First-principles data

With revPBE+D3, we obtain for wolframite-type MoMgO₄ (P2/c, No. 13) a high-frequency dielectric constant of 4.77.

With r²SCAN+D3, we obtain for SmNbO4 (C2/c) a high-frequency dielectric constant of 4.48.

Calculations on rutile MgF₂ with r2SCAN yield a high-frequency dielectric constant of 1.95. Experiment gives it an electronic permittivity of 1.91 (rutile).

With revPBE, we obtain for CuEr₂BaO₅ (Pnma, No. 62) a high-frequency dielectric constant of 6.22.

With HSE06, we obtain for spinel Cr₂CdO₄ (r2SCAN-D4 optimized structure) (remark: on the structure from r²SCAN+D4) a high-frequency dielectric constant of 4.45. Experiment gives it an electronic permittivity of 4.6 (cubic spinel, single crystal, infrared reflectivity fit).

Calculations on Li₂B₄O₇ (I4₁cd, No. 110) with B3LYP yield a high-frequency dielectric constant of 2.38.

With HSE06, we obtain for NbGdBa₂O₆ (I4/m, No. 87) a high-frequency dielectric constant of 4.26.

With RPBE, we obtain for rhombohedral B4C (R-3m) a high-frequency dielectric constant of 8.30.

Calculations on orthorhombic I (r2SCAN-D4 optimized structure) with r2SCAN yield a high-frequency dielectric constant of 9.90.

With r²SCAN0, we obtain for Mo₃K₂O₁₀ (C2/c, No. 15) a high-frequency dielectric constant of 2.92.

With r²SCAN+rVV10 with independent particles and HSE06's gap, we obtain for InBr (Cmcm, No. 63) (r2SCAN+rVV10 optimized structure) a high-frequency dielectric constant of 7.40. When InBr (Cmcm) is measured, the electronic permittivity is 6.5.

With revPBE+D3, we obtain for bismuthinite (Bi₂S₃) a high-frequency dielectric constant of 15.4. As measured, it has an electronic permittivity of 10.9 (orthorhombic).

Calculations on rock-salt SrO (Fm-3m) with HSE06+D3 yield a high-frequency dielectric constant of 3.39. As measured, SrO (Fm-3m) has an electronic permittivity of 3.31 (NaCl type).

With PBEsol, we obtain for rutile TiO₂ (structure relaxed at the r²SCAN level) (remark: on the structure from r²SCAN) a high-frequency dielectric constant of 7.92. In experiments on TiO2 (P42/mnm), the electronic permittivity is 7.3 (rutile, square of refractive index).

With PBEsol+U, we obtain for spinel Cr₂CoO₄ (remark: on the crystal relaxed again in that) a high-frequency dielectric constant of 5.95.

With r2SCAN, we obtain for α-Al2O3 (R-3c) a high-frequency dielectric constant of 3.06. Experimentally, it has an electronic permittivity of 3.1 (single crystal, 300 K).